Calculated properties

Hg5S3Se2 (R3m) by PET-MAD-S 1.6+D3(BJ) (machine-learned potential) => lowest q = 0 optical phonon frequency ν_opt (minus sign if imaginary) 16.06 cm^-1
zinc(II) oxide (P4₂/mnm, #136), -1% uniaxial strain along [001] by SevenNet-l3i5 (machine-learned potential) (remark: without LO-TO splitting) => highest-frequency Γ mode without LO–TO splitting 547 cm^-1 [experimental value: unstrained ZnO (P63mc): highest zone-centre phonon 551.7 cm⁻¹ (single crystal, 10 K, inelastic neutron scattering)]